Computed values

[GGA-PBE] zinc-blende cadmium(II) sulfide, +1.5% uniaxial strain along [111] (remark: without LO-TO splitting): ω_max(Γ) = 216 cm⁻¹; vs experiment: CdS (F-43m): highest zone-centre phonon = 246 cm⁻¹ (film, 4.1 nm, 100 K, in situ resonant Raman)
[PET-OMat-S (machine-learned potential)] orthorhombic MgCoO₂ (No. 26) (remark: not the ground state; without LO-TO splitting): ω_max(Γ) = 522 cm⁻¹
[optB88-vdW] indium(III) phosphide, -0.75% uniaxial strain along [110] (remark: without LO-TO splitting): ω_max(Γ) = 288 cm⁻¹; vs experiment: InP (F-43m): highest zone-centre phonon = 304 cm⁻¹ (at room temperature, by Raman scattering, on a single crystal)
[PET-OMAD-S (machine-learned potential)] tetragonal W₃Nb₂ (No. 139) (remark: without LO-TO splitting): ω_max(Γ) = 235 cm⁻¹